Computed values

Compound & Symmetry & System & Method & Remark & Result & observed \\
\hline
RhTaO$_{4}$(100) surface & I4$_{1}$md & O termination above RhTaO$_{2}$ & r2SCAN & - & γ$_{surf}$ 1.3 J m-2 & - \\
LiBa$_{2}$Fe$_{2}$N$_{3}$(110) surface & C2/c & N termination above Fe, from the bulk band edges & HSE06 & - & ionisation energy 2.5 eV & - \\
Ba$_{2}$MgC$_{6}$O$_{6}$N$_{6}$(01$\bar{1}$2) surface & R$\bar{3}$ & O (out of CO) termination above Ba, C (out of CO) and N & r2SCAN & - & change in distance of the outermost O atoms from the slab midplane on relaxation 0.08 angstrom & - \\
Bi$_{2}$Ge$_{3}$Te$_{6}$ & R3m & - & r²SCAN+rVV10 & - & calculated band gap including spin-orbit coupling 0.00 eV & Bi2Ge3Te6 (R-3m): band gap = 0.24 eV (0 K, intrinsic conductivity against temperature) \\
Ga3AlSb4 & P-43m & (110) surface, ending in Ga2Sb2 over GaAlSb2, from the bulk band edges & r²SCAN+rVV10 & - & ionisation energy 4.8 eV & - \\
NiAsS & P213 & (100) surface, ending in AsS over 2 Ni & r2SCAN & - & γ$_{surf}$ 0.6 J m-2 & - \\
RbCu$_{2}$VS$_{4}$ & Ama2 & Mg substituting for Cu ($\mathrm{Mg_{Cu}}$), site 4a at 0 0 0.26 & r²SCAN with HSE06 band edges & - & zero-phonon line energy E$_{ZPL}$ for capture of an electron by the defect with charge +1 1.12 eV; relaxation energy for electron capture in charge state +1 0.19 eV; average vibrational quantum for electron capture by a centre of charge +1 37 meV; lower bound on the HR factor for electron capture at charge +1 5.1; classical activation energy for non-radiative electron capture by a centre of charge +1 1.15 eV; photoluminescence peak energy for radiative recombination of a conduction-band electron with the defect in charge state +1 0.93 eV & - \\
CaMgSi & Pnma & (001) surface, ending in Ca over Si & r2SCAN & - & change in distance of the outermost Ca atoms from the slab midplane on relaxation -0.04 angstrom & - \\
Ca$_{2}$Ta$_{2}$O$_{7}$ & C2/m & Ca vacancy ($\mathrm{V_{Ca}}$) & r²SCAN with HSE06 band edges & - & emission linewidth at 300 K for electron capture by the -1 charge state 0.78 eV & - \\
GaSi23 & Pm-3n & (100) surface, ending in GaSi6 over 2 Si & r2SCAN & - & workfunction 4.7 eV & - \\
Mn$_{3}$Fe$_{4}$V$_{6}$O$_{24}$(001) surface & P$\bar{1}$ & half a layer of O termination above Fe & r²SCAN+U & - & γ$_{surf}$ 0.6 J m-2 & - \\
alpha-quartz GeO$_{2}$ & - & F substituting for O adjacent to Al substituting for Ge ($\mathrm{F_{O}}$–$\mathrm{Al_{Ge}}$) & PBE0 & Al_Ge–F_O(-2) is lower with its parts further apart & trap level E$_{t}$ − E$_{v}$ (2-/0) 5.85 eV & - \\
SrPdAgGe$_{2}$(001) surface & I$\bar{4}$m2 & half a layer of Sr termination above Ge & r2SCAN & - & directionally averaged tensile surface stress 0.1 N/m & - \\
BaZrP & P4/nmm & - & r²SCAN+rVV10 & - & monolayer thickness between outermost atomic centers 6.32 angstrom; layer strain upon isolation from the bulk -0.6 %; interlayer spacing in the crystal 10.64 angstrom; d$_{min}$ (interlayer, atom to atom) 5.15 angstrom & - \\
Si-I & - & substitutional Sn dopant adjacent to a substitutional B dopant ($\mathrm{Sn_{Si}}$–$\mathrm{B_{Si}}$) & HSE06 & - & pairing energy for $\mathrm{B_{Si}}$[1-] + $\mathrm{Sn_{Si}}$[0] ⇌ ($\mathrm{B_{Si}}$–$\mathrm{Sn_{Si}}$)[1-] (energy cost of separating the pair) 0.18 eV & - \\
(101) ErRh2Si2 surface & I4/mmm & top layer Rh, then Si & r2SCAN & - & workfunction 4.8 eV & - \\
ZnRh$_{2}$O$_{4}$ & Fd$\bar{3}$m & H at an interstitial site ($\mathrm{H_{i}}$) & r²SCAN with HSE06 band edges & - & trap level E$_{t}$ − E$_{v}$ (0/1+) 1.93 eV; trap depth E$_{c}$ − E$_{t}$ (0/1+) 0.97 eV; trap level E$_{t}$ − E$_{v}$ (1-/0) 2.14 eV; trap depth E$_{c}$ − E$_{t}$ (1-/0) 0.77 eV & - \\
SrCu$_{2}$GeSe$_{4}$ & Ama2 & Li substituting for Sr ($\mathrm{Li_{Sr}}$) & HSE06 & - & trap level E$_{t}$ − E$_{v}$ (1-/0) 0.09 eV; trap depth E$_{c}$ − E$_{t}$ (1-/0) 1.61 eV & - \\
orthorhombic BiSbSe$_{3}$ & Pnma & Pb substituting for Bi ($\mathrm{Pb_{Bi}}$) & r²SCAN+rVV10 with HSE06 band edges & - & trap level E$_{t}$ − E$_{v}$ (1-/1+) 0.34 eV; trap depth E$_{c}$ − E$_{t}$ (1-/1+) 1.00 eV & - \\
Ta4Mn3Fe & Pmmm & (011) surface, ending in TaMn over TaMn and TaMn & r2SCAN & - & workfunction 3.9 eV & - \\
ZnVP2O7 & P21/c & (110) surface, ending in O over O and ZnVO5, from the bulk band edges & r²SCAN+U & - & ionisation energy 4.6 eV & - \\
TiNb$_{3}$B$_{4}$(001) surface & Pmm2 & Ti termination above B and, on the other side, Nb termination above B, B, Nb and Nb & r2SCAN & - & γ$_{avg}$ 3.01 J m-2; mean direction-averaged surface stress (tensile positive) 4.0 N/m & - \\
Sc$_{2}$S$_{3}$ & C2/m & Hf substituting for Sc ($\mathrm{Hf_{Sc}}$), site 4g at 0 0.33 0 & r²SCAN with HSE06 band edges & - & trap level E$_{t}$ − E$_{v}$ (0/1+) 1.90 eV; trap depth E$_{c}$ − E$_{t}$ (0/1+) 0.01 eV & - \\
hexagonal YSi$_{2}$ & - & dilute limit of Sr doping & r2SCAN & it replaces Y; with a chemical potential of -1.93 eV for the replaced atom & dissolution energy from the elemental solute -1.04 eV & - \\
Mg2TiRh5B2 & P4/mbm & (110) surface, ending in half a plane of Rh over B & r2SCAN & - & workfunction 4.3 eV & - \\
ZnO(100) surface & F$\bar{4}$3m & half a layer of Zn termination above O & r2SCAN & - & calculated band gap energy at the crystal face 1.13 eV & - \\
KVO$_{2}$(SO$_{4}$)·3H$_{2}$O & P2$_{1}$ & - & r2SCAN & - & heat of formation -1.6 eV/atom & - \\
beta-K2SO4-type Cs$_{2}$ZnCl$_{4}$(100) surface & - & Cs termination above 2 Cl, Cl, Zn and Cs & r²SCAN+rVV10 & - & γ$_{surf}$ 0.3 J m-2 & - \\
ZnBe$_{2}$Se$_{3}$ & Cc & Al substituting for Be ($\mathrm{Al_{Be}}$), site 4a at 0.0 0.25 0.5 & DD-RSH-CAM & - & trap level E$_{t}$ − E$_{v}$ (1-/1+) 3.52 eV; trap depth E$_{c}$ − E$_{t}$ (1-/1+) 0.46 eV & - \\
C & Fd-3m & Al on C's site next to Si on C's site & HSE06 & - & metastable trap level E$_{t}$ − E$_{v}$ (2-/1-) 5.26 eV; metastable trap depth E$_{c}$ − E$_{t}$ (2-/1-) 0.04 eV; metastable trap level E$_{t}$ − E$_{v}$ (3-/2-) 5.24 eV; metastable trap depth E$_{c}$ − E$_{t}$ (3-/2-) 0.07 eV & - \\
cubic In$_{2}$O$_{3}$ & - & Zr substituting for In adjacent to Ge substituting for In ($\mathrm{Zr_{In}}$–$\mathrm{Ge_{In}}$) & PBE0 & - & pairing energy for $\mathrm{Ge_{In}}$[1+] + $\mathrm{Zr_{In}}$[1+] ⇌ ($\mathrm{Ge_{In}}$–$\mathrm{Zr_{In}}$)[2+] (energy cost of separating the pair) -0.29 eV & - \\
SrMg$_{2}$N$_{2}$ & P$\bar{3}$m1 & Sr-on-Mg antisite defect ($\mathrm{Sr_{Mg}}$) & r²SCAN with HSE06 band edges & - & no. of unpaired e⁻ (charge +1) 1; no. of unpaired e⁻ (charge 0) 0.00 & - \\